DFT results

tetragonal ScTaNbO6 [P4_2nm]
functional: r2SCAN
maximum local spin magnetic moment μ_spin within a sphere: 0.43 μ_B
stabilization energy of the best altermagnetic state over the best competing magnetic state: -6.5 meV per magnetic atom

tetragonal Hf4FeCo [I422]
functional: r2SCAN
maximum local spin magnetic moment μ_spin within a sphere: 1.07 μ_B

tetragonal V2Ni9Rh [P4/mmm]
functional: r2SCAN
maximum local spin magnetic moment μ_spin within a sphere: 0.46 μ_B

monoclinic Na3Cu(AsO4)(CO3) [P2_1/m]
functional: r2SCAN+U
maximum local spin magnetic moment μ_spin within a sphere: 0.73 μ_B

inverse spinel CuGa2O4 [Imma]
functional: r2SCAN
maximum local spin magnetic moment μ_spin within a sphere: 0.68 μ_B
stabilization energy of the best altermagnetic state over the best competing magnetic state: -12 meV per magnetic atom

tetragonal W2Fe5AlB2 [P4/mbm]
functional: r2SCAN
maximum local spin magnetic moment μ_spin within a sphere: 0.77 μ_B

LiInUSe3 [P21/m]
functional: r2SCAN+rVV10
maximum local spin magnetic moment μ_spin within a sphere: 1.98 μ_B

monoclinic AgNi(CO3)2 [C2/c]
functional: r2SCAN+U
maximum local spin magnetic moment μ_spin within a sphere: 1.74 μ_B

orthorhombic Sr2RhO5 [Pnma]
functional: r2SCAN
maximum local spin magnetic moment μ_spin within a sphere: 1.15 μ_B
stabilization energy of the best altermagnetic state over the best competing magnetic state: -22 meV per magnetic atom

monoclinic Li3Ca2USe6 [C2/m]
functional: r2SCAN
maximum local spin magnetic moment μ_spin within a sphere: 1.35 μ_B

monoclinic K2Ag(CO3)2 [C2/m]
functional: r2SCAN
maximum local spin magnetic moment μ_spin within a sphere: 0.25 μ_B

monoclinic La2Mn2C3 [C2/m]
functional: r2SCAN
maximum local spin magnetic moment μ_spin within a sphere: 1.62 μ_B

VPd8Zn2 [C2/m]
functional: r2SCAN
maximum local spin magnetic moment μ_spin within a sphere: 1.70 μ_B

monoclinic SrFeCmRuO6 [Pc]
functional: r2SCAN+U
maximum local spin magnetic moment μ_spin within a sphere: 6.38 μ_B
stabilization energy of the best altermagnetic state over the best competing magnetic state: -25 meV per magnetic atom

WCoSi [Pnma]
functional: r2SCAN
maximum local spin magnetic moment μ_spin within a sphere: 0.36 μ_B
splitting between spin-up and spin-down bands averaged over the top 1 eV of filled states: 0.034 eV
mean spin-splitting energy over the first 1 eV of the unoccupied bands: 0.040 eV
maximum spin polarisation of the current: 19 %
stabilization energy of the best altermagnetic state over the best competing magnetic state: -10 meV per magnetic atom

tetragonal Tl9AmSe6 [I4/m]
functional: r2SCAN+rVV10
maximum local spin magnetic moment μ_spin within a sphere: 6.01 μ_B

Bi3Cu2Sb3O14 [C2/m]
functional: r2SCAN+U
maximum local spin magnetic moment μ_spin within a sphere: 0.76 μ_B

Mn(NH3)2Cl2 [C2/m]
functional: r2SCAN+U+rVV10
maximum local spin magnetic moment μ_spin within a sphere: 4.25 μ_B

tetragonal Ti2MnPt2CuGa2 [P-4m2]
functional: r2SCAN
maximum local spin magnetic moment μ_spin within a sphere: 3.53 μ_B

orthorhombic Sc6MgCo2 [Immm]
functional: r2SCAN
maximum local spin magnetic moment μ_spin within a sphere: 0.36 μ_B

orthorhombic ZrCo5P2 [Immm]
functional: r2SCAN
maximum local spin magnetic moment μ_spin within a sphere: 0.70 μ_B

monoclinic Ti5Se8 [C2/m]
functional: r2SCAN
maximum local spin magnetic moment μ_spin within a sphere: 0.49 μ_B

trigonal Ni3O(OH)4 [P-3m1]
functional: r2SCAN+U+rVV10
maximum local spin magnetic moment μ_spin within a sphere: 1.71 μ_B

tetragonal Ba2La2Cu2Ti2O11 [P4/mmm]
functional: r2SCAN+U
maximum local spin magnetic moment μ_spin within a sphere: 0.59 μ_B

tetragonal VCr3Rh12 [P4/mmm]
functional: r2SCAN
maximum local spin magnetic moment μ_spin within a sphere: 2.88 μ_B

Rb2Li2PaS4 [C2/m]
functional: r2SCAN+rVV10
maximum local spin magnetic moment μ_spin within a sphere: 0.93 μ_B

orthorhombic Cr3GaC [Cmcm]
functional: r2SCAN
maximum local spin magnetic moment μ_spin within a sphere: 2.16 μ_B
stabilization energy of the best altermagnetic state over the best competing magnetic state: -131 meV per magnetic atom

triclinic KNi(SeO4)2 [P-1]
functional: r2SCAN+U
maximum local spin magnetic moment μ_spin within a sphere: 1.10 μ_B

cubic ScCoBi [F-43m]
functional: r2SCAN
maximum local spin magnetic moment μ_spin within a sphere: 1.11 μ_B

Mn3WO6 [R-3]
functional: r2SCAN+U
maximum local spin magnetic moment μ_spin within a sphere: 4.14 μ_B
expt.: Mn3WO6 (Ni3TeO6-type, R3): ordered moment = 4.2 μB (for Mn, 5 K, neutron powder diffraction)

Rb4Fe2O5 [C2/c]
functional: r2SCAN+U
maximum local spin magnetic moment μ_spin within a sphere: 3.60 μ_B
stabilization energy of the best altermagnetic state over the best competing magnetic state: -82 meV per magnetic atom

orthorhombic VNiB3 [Cmcm]
functional: r2SCAN
maximum local spin magnetic moment μ_spin within a sphere: 0.17 μ_B